Simulation summary

bismuth telluride [C2/m] by optB86b-vdW => calculated band gap 0.0 eV; vs experiment: Bi2Te3 (rhombohedral tetradymite, R-3m): band gap 0.15 eV (spectroscopy)